formula, symmetry, case, experiment, theory, remark, result
B₃In₂N₅, No. 42, under an applied pressure of 1 GPa, -, vdW-DF-cx, -, mean atomic volume 11.1 Å³/atom
As₃GaIn₃Sb, No. 25, -, -, PBEsol, without LO-TO splitting, ω_max(Γ) 229 cm⁻¹
C₅NNb₂Ta₂V₂, No. 6, "biaxial ε∥ = +1%, (001) plane", -, PBEsol, -, unit cell dimension a 5.086 angstrom; b-axis lattice constant 5.888 angstrom; lattice constant c 5.011 angstrom; calculated density 9.141 g/cm³; ⟨dNN⟩ 2.083 angstrom; distance from niobium to the closest atom in its first coordination shell 2.148 angstrom
AlO₄Ta, No. 115, at the lattice parameters of ScTaO₄, -, GW (G0W0@PBE), -, calculated bandgap energy 4.12 eV
CoGa3, P42/mnm, +2% uniaxial strain along [100], -, r2SCAN, -, average DOS within approximately ±0.4 eV of the Fermi level 0.364 states/eV per atom
NaCd2, Fd-3m, -, -, PBE, -, average DOS within approximately ±0.2 eV of the Fermi level 0.335 states/eV per atom
CNNbW, No. 123, at the lattice parameters of TiNbCN, -, PBE, -, bulk modulus K 355 GPa
ordered Sn₀.₅Si₀.₅O₂, No. 22, -, -, HSE06, -, calculated bandgap energy 4.26 eV
AlAsInP, No. 160, shear strain of +2.25% between the [11̄00] and [0001] directions, -, MACE-MPA-0 (machine-learned potential), -, strain energy per atom 0.947 meV/atom; tangential stress 0.541 GPa
NbO₆Pb₂Sc, No. 123, -, -, PBEsol, -, enthalpy of formation -2.32 eV/atom
ordered Sn₀.₅Si₀.₅C, No. 186, -, -, PBE+D3, without LO-TO splitting, ω_max(Γ) 878 cm⁻¹
As₂MgSi, No. 156, -, -, LDA, -, average DOS within approximately ±0.2 eV of the Fermi level 0.228 states/eV per atom; ⟨vF⟩ 2.814 10⁵ m/s
Br₂Cd, -, ultrathin sheet, -, PBE0@PBE, -, calculated bandgap energy 5.09 eV
GaInN₅Sc₃, No. 107, "+1% strain along [001], no Poisson relaxation", -, PBEsol, -, strain energy per atom 0.954 meV/atom; σ_uniaxial (tensile > 0) 3.109 GPa
C₆Ta₅Zr, No. 10, -, -, PET-OMAD-S (machine-learned potential), -, frequency of the lowest Γ-point optical mode (negative values denote imaginary frequencies) 94.42 cm⁻¹
HfO₈TiZr₂, No. 121, -, -, HSE06, -, calculated bandgap energy 5.02 eV
CoIrRu₂Si₈, No. 160, under an applied pressure of 12 GPa, -, PBEsol, -, average DOS within approximately ±0.4 eV of the Fermi level 0.372 states/eV per atom
O₆Pb₂ScTa, No. 25, -, "O6Pb2ScTa (perovskite): refractive index = 2.489 (single crystal, at 590 nm, prism critical angle)", PBE, -, frequency of the lowest Γ-point optical mode (negative values denote imaginary frequencies) -77.37 cm⁻¹; one-third of the trace of the high-frequency dielectric tensor 6.155; n∞ (orientational average) 2.481
Hf₂LuZr, No. 25, -, -, SevenNet-0 (machine-learned potential), -, bulk modulus K 86 GPa
AlBi₂O₆Ru, No. 225, under an applied pressure of 8 GPa, -, PBEsol, -, calculated bandgap energy 0.00 eV
NbRu, P4/mmm, -1% uniaxial strain along [110], unstrained NbRu (P4/mmm): volume = 15.21 Å³/atom (diffraction), PBEsol, -, mean atomic volume 15.4 Å³/atom
ordered W₀.₅Mo₀.₅O₃, No. 35, -, -, r2SCAN, -, calculated bandgap energy 1.45 eV
alpha-quartz SiO2, P3221, -, "C33 = 107.1 GPa (alpha quartz, single crystal), C44 = 57.8 GPa (α (trigonal), single crystal, 298 K), Poisson's ratio = 0.08 (α-quartz, isotropic average), longitudinal speed of sound = 5.74 km/s (quartz, 303 K), transverse speed of sound = 4.09 km/s (295 K, Voigt-Reuss-Hill average of measured elastic constants), Debye temperature = 586 K (quartz, single crystal)", LDA, -, elastic stiffness c33 126.1 GPa; elastic stiffness c44 56.95 GPa; VRH Poisson's ratio 0.173; longitudinal sound velocity vl (polycrystalline) 6.108 km/s; vt (polycrystal) 3.841 km/s; θD from the mean sound velocity 553.7 K
Bi₄Cu₃Mg₃, No. 215, -, -, LDA, -, mean atomic volume 25.8 Å³/atom
NbP, I41md, -, -, PET-OMAD-S+D3(BJ) (machine-learned potential), -, mean atomic volume 15.0 Å³/atom
HfO₈SiZr₂, No. 10, at the lattice parameters of HfZr₂TiO₈, -, rSCAN, -, CBM effective mass 0.89 m₀
FeMnNiPt, No. 47, "(010) in-plane biaxial strain of +3%, no out-of-plane cell relaxation", -, PBEsol, not the ground state, average DOS within approximately ±0.2 eV of the Fermi level 1.316 states/eV per atom; DOS spin polarization near EF 7.80 %; largest atomic spin magnetic moment 3.003 Bohr magnetons; avg. in-plane stress (+ = tension) 9.517 GPa
In2AlN2As, P3m1, -, -, PBEsol, -, calculated density 5.847 g/cm³; ⟨dNN⟩ 2.124 angstrom; unit cell dimension a 3.220 angstrom; lattice constant c 11.37 angstrom; avg. NN distance at the N site (4 neighbors) 2.053 angstrom
MgCuO2, P4mm, on the lattice of MgSnO2, -, LDA, doubtful, average DOS within approximately ±0.4 eV of the Fermi level 0.337 states/eV per atom
C₅Nb₆, No. 12, at the lattice parameters of Mo₆C₅, "unstrained C5Nb6 (phase not stated): band gap = 0 eV (a metal, no gap)", LAK, -, calculated bandgap energy 0.00 eV
GaBNP, P-6m2, +1.2% biaxial strain in the (0001) plane, -, CHGNet 0.3.0+D3(BJ) (machine-learned potential), -, strain energy per atom 5.699 meV/atom; avg. in-plane stress (+ = tension) 4.540 GPa
HgMgSeTe, No. 25, -, -, PBEsol, doubtful: it includes the strain energy of another functional's geometry, enthalpy of formation -0.55 eV/atom